1. TaTiW2 (space group No. 35): DFT-LDA length of lattice vector a 3.160 Å, lattice constant b 4.513 Å, c lattice constant 8.923 Å, theoretical density 15.57 g/cm³, average distance from each atom to its closest neighbor 2.701 Å, smallest interatomic separation 2.680 Å
2. Au3Ag3In2 (space group P2): r2SCAN meta-GGA length of lattice vector a 3.104 Å, lattice constant b 7.868 Å, c lattice constant 6.131 Å
3. Cs2PdC2 (space group P-3m1): DFT (PBE) length of lattice vector a 5.734 Å, c lattice constant 5.309 Å, theoretical density 4.353 g/cm³, average distance from each atom to its closest neighbor 2.256 Å, smallest interatomic separation 1.273 Å; vs measured: a = 5.633 Å (X-ray powder diffraction)
4. CuZn2AlSe4 (space group I-42m), Pb substituting for Al, 1 in 4: DFT (PBE) length of lattice vector a 5.740 Å, c lattice constant 11.49 Å, average distance from the impurity site to the 4 nearest atoms 2.789 Å, volume change per atom 3.104 %